First-principles data

TiMnAl2 [P4/mmm] by DFT (PBEsol) -> vL (polycrystal) 7.232 km/s, polycrystalline transverse sound velocity 4.229 km/s, θD from the mean sound velocity 576.3 K
Au4Nb, thin film exposing the (0001) face, ≈12-Å-thick layer, film plane {111} in the underlying cubic frame, outermost Au exchanged for Hg by MGGAC -> density of states N(E) averaged over approximately EF ± 0.2 eV 0.592 states/eV per atom
Ru2NbTi [P4/mmm], vanadium substituting for Nb, substituted fraction x = 1/8 by r2SCAN meta-GGA (remark: doubtful: the cells may differ in a second way, such as a distortion that only some of them made, so their differences needn't come from the stated change) -> ⟨d⟩ from the doped site to its 14 NNs 2.850 Å
Al5Cu [P-3m1], Pb_{Al} (site 3 of 3), substituted fraction x = 1/20 by r2SCAN meta-GGA -> density of states N(E) averaged over approximately EF ± 0.4 eV 0.367 states/eV per atom
D019 Co3Mo by DFT (PBEsol) -> cell parameter a 5.039 Å, c-axis length 4.030 Å [lab value: a = 5.125, c = 4.112 Å (diffraction)]
Ta2Nb2Mn [I4/mmm], Ti substituting for Ta, 1 in 10 by r2SCAN+SOC (remark: doubtful: it includes the strain energy of another functional's geometry) -> energy of substitution 0.11 eV
coesite (SiO2) [C2/c], Zn substituting for Si (site 1 of 2), 1 in 8 by GW (G0W0 from r2SCAN) -> calculated largest Eg near the Fermi energy 5.139 eV, calculated HOMO-LUMO gap 0.815 eV [lab value: undoped SiO2 (phase not stated): band gap 9.0 eV (indirect)]
La6SiP2S3 [C2/m], neutral Si_{P}, 36-atom cell, chemical potentials of the pure elements by DFT (PBEsol) (remark: doubtful: it relaxed to a cell whose proportions differ from the given one's by over 8%) -> energy of formation 2.19 eV
rutile TiO2 [P42/mnm], Cr_{Ti}, substituted fraction x = 1/8 by DFT (PBEsol) -> net spin magnetic moment per cell 2 Bohr magnetons, largest local spin magnetic moment μ_spin 1.587 Bohr magnetons
(110)-oriented CsCl-type NpAs surface, 14.6 Å slab by MS-PBEl -> magnetic moment 2.01 μB/atom
In2Rh3Ti [P4/mmm] by WC -> density of states N(E) averaged over approximately EF ± 0.4 eV 0.573 states/eV per atom
CuLaOTe [P4/nmm], neutral V_{Te}, 32-site supercell by GW (G0W0 from PBEsol) -> calculated largest Eg near the Fermi energy 1.868 eV, calculated HOMO-LUMO gap 1.868 eV [lab value: undoped CuLaOTe (P4/nmm): band gap 2.31 eV (298 K, bulk sample)]
Cu6Ni2Ru3Co3 [Amm2] by DFT (PBEsol) -> formation energy per atom 0.15 eV/atom
Ir7Fe [I4/mmm], Pt_{Fe}, substituted fraction x = 1/4 by HSE06 hybrid DFT -> density of states N(E) averaged over approximately EF ± 0.4 eV 0.591 states/eV per atom, DOS spin polarization near EF -1.26 %, largest local spin magnetic moment μ_spin 3.717 Bohr magnetons
(110)-oriented In2Ca2Sr2N surface [I41/amd], 9.1 Å slab by vdW-DF2 (remark: doubtful: it includes the strain energy of another functional's geometry) -> E_surf 0.65 J m-2
Al2PSb [R3m] by r2SCAN meta-GGA -> mean atomic volume 24.8 Å³ per atom
Ba3Fe2ZnO9 [P-3m1] by SevenNet-0 (machine-learned potential) -> Hill shear modulus 44.07 GPa, VRH Young's modulus 117.5 GPa, C11 190.7 GPa, C12 87.41 GPa, C13 75.37 GPa, C33 198.7 GPa
In2Ag2SSe3 [C2] by r2SCAN meta-GGA -> θD from the mean sound velocity 177.7 K
(101)-oriented GaV4Ge surface [P4/mmm], 11.7 Å slab by r2SCAN meta-GGA (remark: doubtful) -> E_surf 2.20 J m-2
Sc2SbTe [P4/mmm] by DFT (PBEsol) -> lowest zone-centre optic mode frequency (negative when imaginary) 47.99 cm⁻¹
ZrHf3S2Se6, neutral V_{Hf} (site 3 of 3) in a sheet, 36-site supercell by DFT (PBEsol) -> electron affinity χ 4.96 eV
L12 Al3Dy by r2SCAN+SOC -> magnetic moment 1.17 μB/atom
HfZrN2 [Pmmn] by rMS-RPBEl (remark: doubtful: it includes the strain energy of another functional's geometry) -> formation energy per atom -1.60 eV/atom
Pd4AuIn [C2/m], (010) surface, 3.9 Å film by DFT (PBEsol) -> E_surf 1.69 J m-2
Ti5C4O [R-3m], P_{C} (site 1 of 2), substituted fraction x = 1/16 by HSE06 hybrid DFT -> energy of substitution 1.60 eV
(110)-oriented In2Y3La surface [Pmc21], 4.7 Å slab by HSE06 hybrid DFT -> density of states N(E) averaged over approximately EF ± 0.2 eV 0.790 states/eV per atom
KNaZn3O4 [Cm], neutral O vacancy (next to 3 Zn), 27-atom cell, from the pure elements by SevenNet-l3i5 (machine-learned potential) -> energy of formation 3.71 eV
AuPt3B4 [C222] by r2SCAN meta-GGA -> formation energy per atom -0.01 eV/atom
NbTaBiAlO8 [P2] by HSE06 hybrid DFT -> calculated band gap 3.62 eV
TiYGe [I4/mmm], neutral Ti_{Y}, 30-site supercell by r2SCAN meta-GGA -> density of states N(E) averaged over approximately EF ± 0.4 eV 0.520 states/eV per atom, DOS spin polarization near EF 19.45 %, net spin magnetic moment per cell 18.84 Bohr magnetons, largest local spin magnetic moment μ_spin 1.226 Bohr magnetons
PbMg4P2As2 [P4/mmm], Si_{As} (4-fold site), substituted fraction x = 1/8 by DFT (PBEsol) -> energy of substitution 0.75 eV
Au3V [Pmmn], Ta_{V}, substituted fraction x = 1/8 by DFT (PBEsol) -> cell parameter a 4.657 Å, b lattice parameter 5.837 Å, c-axis length 4.819 Å, ⟨d⟩ from the doped site to its 12 NNs 2.848 Å, ΔV/V (per-atom volumes) 0.486 %